Computed values

[r2SCAN] monoclinic Sr₄Li₄CuAg₃O₈ (space group #6): volume = 15.0 Å³/atom
[PET-OMat-S (machine-learned potential)] rhombohedral Au₈AgZn₆ (space group #148): elastic constant C44 = 17.18 GPa, Poisson's ratio (Hill average) = 0.397, longitudinal speed of sound in a polycrystal = 2.983 km/s, transverse speed of sound in a polycrystal = 1.233 km/s, elastic Debye temperature = 158.8 K
[PBEsol] orthorhombic CrIr₅ (010) (space group #65), 17.0 Å film: surface energy = 3.13 J/m2
[PBEsol] monoclinic Ba₂Ge₆Te₇Se (space group #8): density = 5.910 g/cm³, mean distance to the nearest neighbour = 2.774 Å, lattice constant a = 8.669 Å, lattice constant b = 8.497 Å, lattice constant c = 13.02 Å, β of the conventional cell = 99.61 °
[rMS-RPBEl] monoclinic Zr₄HfTaMo₂C₈ (space group #12): density of states within about 0.4 eV of the Fermi level = 0.333 states/eV per atom
[LDA] hexagonal TiPo (101̄0) (space group #194), 6.4 Å film: surface energy = 0.34 J/m2
[PBEsol] monoclinic HgSbTeI (space group #8): transverse speed of sound in a polycrystal = 1.327 km/s, elastic Debye temperature = 134.9 K
[rev-vdW-DF2] trigonal Li₂H₆PtO₆ (space group #147), isolated sheet, 2 layers: calculated smallest direct gap = 2.727 eV
[MS1] Sc₄Co₂Au, (0001) slab, about 14 Å thick (on the ordered crystal's own axes), with Ti for the outermost Sc (remark: doubtful): work function = 3.03 eV
[DD-RSH-CAM] rhombohedral Ba₃Y₄O₉ (space group #146): calculated widest gap near the Fermi level = 6.323 eV, calculated gap between filled and empty levels = 6.323 eV [experimental value: band gap 5.59 eV (powder, diffuse reflectance)]
[HSE06] RbBeF3 (space group P212121): formation energy = -3.28 eV/atom
[r2SCAN] TiIrGe (space group Pnma), (001) surface, 3.7 Å film: surface energy = 1.83 J/m2